{"formula": "Sr3SbN", "sg": "P63/mmc", "xc": "r2SCAN+rVV10", "calculated min. direct gap [eV]": 1.25, "calculated E_g (with SOC) [eV]": 1.16, "measured": "Sr3SbN (Pm-3m): band gap 1.15 eV (powder, diffuse reflectance)"}